Computed values

According to DFT (r2SCAN), Cu₆Fe₂SnS₈ (P4̄m2) (under biaxial strain of -1.5% in the (001) plane) (remark: not the ground state) has a volume of 18 Å³/atom. When unstrained Cu6Fe2SnS8 (P-4m2) is measured, the volume is 18.22 Å³/atom (diffraction). According to rev-vdW-DF2, TiSnPtSe₆ (P3m1) (-1% strain applied along the [11̄00] axis) has a volume of 23 Å³/atom. According to r2SCAN+rVV10, Ru₂CuNiAl₄ (P4mm) has a volume of 13 Å³/atom. At the r2SCAN+rVV10 level, PdSe₆Br₂ (P1̄) shows a volume of 27 Å³/atom. At the DFT-PBEsol level, Pb₃SnSe₂Te₂ (P4/mmm) shows a volume of 30 Å³/atom. At the DFT-PBEsol level, Ge2SnS2Te (P-3m1) shows a volume of 23 Å³/atom. According to DFT-PBEsol, Co₈PtIr (P3m1) has a volume of 11 Å³/atom. At the MACE-MPA-0 (machine-learned potential) level, Mn₂Cu₃ (I4/mmm) (remark: not the ground state) shows a volume of 13 Å³/atom. At the DFT-PBEsol level, Sr6AgIn (I4/mmm) (+1.5% uniaxial strain along [110]) shows a volume of 41 Å³/atom. According to DFT (r2SCAN), HfN (P63/mmc) (-0.75% uniaxial strain along [0001]) has a volume of 12 Å³/atom. When unstrained HfN (Fm-3m) is measured, the volume is 11.53 Å³/atom (diffraction). According to DFT (r2SCAN), aluminum titanate (Pnnm) (at 10 GPa) has a volume of 11 Å³/atom. At the DFT (LDA) level, Ti₂SiAsTe₂ (P4̄m2) shows a volume of 20 Å³/atom. According to DFT (r2SCAN), ZrIr (Pmma) has a volume of 18 Å³/atom. Measurements on ZrIr (Pm-3m) find a volume of 18.26 Å³/atom (diffraction). According to WC, TiTcPdAl (F4̄3m) has a volume of 14 Å³/atom. According to DFT (LDA), silicon monosulfide (Cmc2₁) (+0.75% strain applied along the [100] axis) has a volume of 21 Å³/atom. At the DFT (r2SCAN) level, ordered HgS₀.₄Te₀.₆ (I4̄m2) shows a volume of 32 Å³/atom. At the DFT (LDA) level, C₆H₁₁F₆N₂P (P2₁/c) shows a volume of 9 Å³/atom. Measurements on it find a volume of 9.88 Å³/atom (173 K, diffraction). At the rev-vdW-DF2 level, BaTiP₂ (R3̄m) shows a volume of 23 Å³/atom. According to PET-OMat-S (machine-learned potential), Fe₄O₅ (I4/m) has a volume of 12 Å³/atom. Experiment gives Fe4O5 (Cmcm) a volume of 9.94 Å³/atom (diffraction). At the DFT-PBEsol level, KRhF₆ (R3̄) (under biaxial strain of +1% in the (101̄0) plane) shows a volume of 15 Å³/atom. According to OFR2, ZnSiSe (P3m1) has a volume of 18 Å³/atom. According to DFT-PBEsol, In₄Al₂P₅As (P3m1) (under biaxial strain of -1.6% in the (0001) plane) has a volume of 24 Å³/atom. According to CHGNet 0.3.0 (machine-learned potential), Sc₂GaSb (Cmcm) has a volume of 23 Å³/atom. According to PET-OMat-S+D3(BJ) (machine-learned potential), Sn2Cd2Se3Te (C2/m) (at 1.5 GPa) has a volume of 25 Å³/atom. At the DFT (r2SCAN) level, ordered Ga₀.₅Al₀.₅N (Cm) shows a volume of 11 Å³/atom. At the PET-OMat-S (machine-learned potential) level, Zr₄Ni₅Pt₃Sn₄ (P4̄3m) shows a volume of 17 Å³/atom. At the DFT-PBEsol level, DyNi₂Pb (Fm3̄m) shows a volume of 17 Å³/atom. At the PET-MAD-S 1.6 (machine-learned potential) level, Bi2Ir2O7 (Fd-3m) (+1.6% uniaxial strain along [111]) shows a volume of 13 Å³/atom. At the PET-OMAD-S (machine-learned potential) level, AgInSiSe₄ (I4̄) shows a volume of 25 Å³/atom. According to MS1, MgAl2P2 (P63/mmc) has a volume of 20 Å³/atom. According to PET-OMAD-S (machine-learned potential), Ir₂Cu₃Al₃ (P3m1) (under biaxial strain of +0.5% in the (0001) plane) has a volume of 14 Å³/atom. At the PET-OMat-S (machine-learned potential) level, TiNb11 (Immm) (at 8 GPa) shows a volume of 17 Å³/atom.